Calculated properties

NaYbSe2 in P6_3/mmc | revTPSS | electron effective mass: 0.50 m₀
Fe2Co4ZnSi in P4/mmm, SL with (m, n) = (1, 1) | MACE-MPA-0 (machine-learned potential) | modulus of rigidity (Hill average): 87.60 GPa | Young's modulus (Voigt–Reuss–Hill average): 231.4 GPa | ν_VRH: 0.321 | v_L (polycrystal): 6.431 km/s | speed of sound (shear waves, polycrystal): 3.305 km/s | Debye temperature from elastic constants: 489.5 K
ordered Hf0.5Ti0.5CoB3 in Amm2, SL with (m, n) = (1, 1) | vdW-DF2 | volume per atom: 9.1 A^3/atom
Zr3CuAuIn in P4/mmm, SL with (m, n) = (1, 1) | r²SCAN | ρ_calc: 9.174 g/cm^3 | mean nearest-neighbour distance: 2.942 Å | unit-cell parameter a: 4.389 Å | c-axis length: 12.20 Å | mean interatomic distance between gold and its 12 nearest neighbouring atoms: 2.980 Å | mean interatomic distance between copper and its 12 nearest neighbouring atoms: 2.980 Å
LiBS2 in I-42d | PBEsol | volume per atom: 14.5 A^3/atom
hexagonal NbB2 | HSE06 | calculated VBM–CBM gap: 0.00 eV; vs expt.: band gap 0 eV (a metal, no gap)
Ti2MoRu4Ag in P4/mmm | r²SCAN | density of electronic states g(E) within roughly 0.4 eV on either side of the Fermi level: 0.618 states/eV per atom
Ag2AuSn in P3m1 | LDA | density of electronic states g(E) within roughly 0.4 eV on either side of the Fermi level: 0.298 states/eV per atom
TaNbWAl in P4/mmm, SL with (m, n) = (4, 4) | r²SCAN (remark: doubtful: the k-mesh, or the interpolation on it, may be too coarse) | density of electronic states g(E) within roughly 0.4 eV on either side of the Fermi level: 0.622 states/eV per atom
Nb3Ru in Cmcm | PET-OMAD-S (machine-learned potential) | volume per atom: 16.4 A^3/atom
PbAt2, sheet, 180°-twisted bilayer with At directly above non-interfacial At | SCAN+rVV10 | calculated VBM–CBM gap: 2.03 eV
Sr2Ag2Bi2Se3S3 in Pm, 1 + 1 superlattice | r²SCAN+D3(BJ) | calculated VBM–CBM gap: 1.19 eV
ordered Zr0.5Hf0.5O2 in I4_1/a | PBEsol (remark: doubtful: a label or description may not fit the structure that was computed) | optical absorption threshold at 10 per micron: 4.563 eV | optical reflectivity at a wavelength of 589 nm: 17.17 % | index of refraction at 589 nm: 2.415 | extinction coefficient κ (λ = 589 nm): 0.000 | index of refraction at 193 nm: 2.821 | extinction coefficient κ (λ = 193 nm): 1.097
ordered GaAs0.5P0.5 in Pca2_1, SL with (m, n) = (2, 2) | r²SCAN-L | volume per atom: 21.5 A^3/atom
Ru2Si in Pnma | LDA | density of electronic states g(E) within roughly 0.4 eV on either side of the Fermi level: 0.801 states/eV per atom
wolframite-type MnMoO4 | r²SCAN | mean interatomic distance between manganese and its 6 nearest neighbouring atoms: 2.133 Å
hcp Au in P63/mmc | HISS | density of electronic states g(E) within roughly 0.4 eV on either side of the Fermi level: 0.233 states/eV per atom | modulus of rigidity (Hill average): 31.40 GPa | Young's modulus (Voigt–Reuss–Hill average): 88.01 GPa | second-order elastic constant C11: 198.6 GPa | second-order elastic constant C12: 139.0 GPa | second-order elastic constant C13: 112.5 GPa; vs expt.: Au (Fm-3m): Young's modulus 80 GPa; Au (fcc, Fm-3m): shear modulus 27.9 GPa
Rb2Pt3Se2S2 in Cmmm, SL with (m, n) = (2, 2) | PBEsol | enthalpy of formation: -0.69 eV atom⁻¹
Zr2TaVN2 in P4mm | r²SCAN | enthalpy of formation: -1.36 eV atom⁻¹
Ti2ON in P-62m, SL with (m, n) = (1, 1) | PBEsol | enthalpy of formation: -2.16 eV atom⁻¹
LaCoPt in Imma | PBEsol | enthalpy of formation: -0.51 eV atom⁻¹
GeP, sheet, parallel-stacked bilayer with P directly above non-interfacial P | rVV10 | interlayer binding energy E_b of the two sheets: 0.378 J/m²
YLuLa6O2 in Pmma, SL with (m, n) = (2, 2) | HSE06 | calculated VBM–CBM gap: 0.00 eV
Cr2B3 in Cmcm | MACE-MPA-0 (machine-learned potential) | volume per atom: 7.8 A^3/atom; vs expt.: volume 8.10 Å³/atom (diffraction)
MgZrCo2Ni2 in Imm2, SL with (m, n) = (1, 1) | EAM (force field) | modulus of rigidity (Hill average): 58.72 GPa | Young's modulus (Voigt–Reuss–Hill average): 156.0 GPa | Γ-point frequency of the computational cell's topmost phonon branch: 355.7 cm⁻¹ | ν_VRH: 0.328 | v_L (polycrystal): 5.750 km/s | speed of sound (shear waves, polycrystal): 2.909 km/s
Co4Ag in R-3m | r²SCAN | total magnetic moment per atom: 1.48 Bohr magnetons per atom
Li2LaBiSe4 in P2/m | HSE06 | mean interatomic distance between lithium and its 6 nearest neighbouring atoms: 2.878 Å
Mn2CoAl in F-43m | PBEsol (remark: doubtful: two programs disagree under PBEsol) | index of refraction at 589 nm: 5.146 | extinction coefficient κ (λ = 589 nm): 5.226
CeAuGe in P63mc | PET-OMat-S (machine-learned potential) | volume per atom: 23.0 A^3/atom; vs expt.: volume 22.79 Å³/atom (diffraction)
KEuO2 in R-3m | MACE-MPA-0 (machine-learned potential) | volume per atom: 17.4 A^3/atom
IrSnSe in P21/c | PBEsol | electron effective mass: 2.74 m₀
HfBiTe, sheet | N12-SX | calculated VBM–CBM gap: 0.00 eV